According to PET-OMat-S (machine-learned potential), Ge2N2O (space group No. 36) (ε_biax = -2% in the (010) plane) has a volume of 13.8 Å³ per atom. Experimentally, unstrained Ge2N2O (Cmc21) has a volume of 13.68 Å³/atom (diffraction).
According to r2SCAN meta-GGA, NbW2VSi5 (space group Cm) has a volume of 14.0 Å³ per atom.
According to PW91, HfZr3O8 (space group No. 115) has a volume of 11.4 Å³ per atom.
At the DFT (PBEsol) level, Si2CGe (space group Cm) (-1.2% biaxial strain in the (010) plane) shows a volume of 14.7 Å³ per atom.
At the PET-OMat-S (machine-learned potential) level, IrNi2 (space group I4/mcm) shows a volume of 13.5 Å³ per atom.
According to PET-OMat-S (machine-learned potential), Ta3NbC4 (space group No. 65) has a volume of 11.3 Å³ per atom.
At the DFT (PBE) level, wurtzite aluminum antimonide (Cmc21 symmetry before relaxation) shows a volume of 30.1 Å³ per atom. As measured, AlSb (F-43m) has a volume of 28.86 Å³/atom (diffraction).
According to PET-OMat-S (machine-learned potential), Ru2Ni2CuAl5 (space group P2/m) (+2.4% uniaxial strain along [001]) has a volume of 13.0 Å³ per atom.
According to DFT (PBE), MnFeAs (space group No. 129) (ε_[110] = +1.5%, uniaxial) has a volume of 13.6 Å³ per atom. Experimentally, unstrained MnFeAs (P4/nmm) has a volume of 14.00 Å³/atom (diffraction).
According to rSCAN, PtPdNi2Si2 (space group No. 156) has a volume of 13.4 Å³ per atom.
At the r2SCAN+rVV10 level, TaReSn2S8 (space group No. 25) shows a volume of 21.0 Å³ per atom.
According to DFT (PBEsol), LaNiAl2 (space group No. 65) (ε_biax = +1.5% in the (001) plane) has a volume of 20.2 Å³ per atom.
At the MACE-MPA-0 (machine-learned potential) level, Ba2InSbS5 (space group No. 36) shows a volume of 28.0 Å³ per atom.
According to DFT (PBEsol), Sc3In2AlN6 (space group No. 156) has a volume of 11.2 Å³ per atom.
According to DFT-LDA, Ni2InSb (space group No. 4) (external pressure of 4 GPa) has a volume of 15.2 Å³ per atom.
According to DFT-LDA, NbVW2S4Se4 (space group P-6m2) (remark: doubtful) has a volume of 18.2 Å³ per atom.
According to r2SCAN+rVV10, Mo4S3Te5 (space group No. 8) (ε_[100] = -1.5%, uniaxial) has a volume of 22.4 Å³ per atom.
At the DFT (PBEsol) level, Ba3SeTe2 (space group No. 156) (ordered P3m1 structure with 31% unlike-atom pairs) shows a volume of 39.6 Å³ per atom.
According to r2SCAN meta-GGA, Co3HgC (space group No. 221) (remark: doubtful) has a volume of 11.7 Å³ per atom.
At the GFN1-xTB (tight binding) level, hexagonal diamond tin (space group No. 194) shows a volume of 34.5 Å³ per atom. Experiment gives Sn (I41/amd) a volume of 27.06 Å³/atom (298 K, diffraction).
According to EAM (force field), FePt3 (space group No. 123) (ε_biax = +0.5% in the (001) plane) has a volume of 14.0 Å³ per atom. As measured, unstrained FePt3 (Pm-3m) has a volume of 14.42 Å³/atom (diffraction).
At the DFT (PBE) level, potassium tetrabromoplatinate(II) (space group No. 123) shows a volume of 36.0 Å³ per atom.
At the SevenNet-l3i5 (machine-learned potential) level, MgZn2Se3 (space group P3m1) shows a volume of 24.8 Å³ per atom.
According to DFT (PBEsol), GeSi7 (space group Amm2) has a volume of 20.4 Å³ per atom.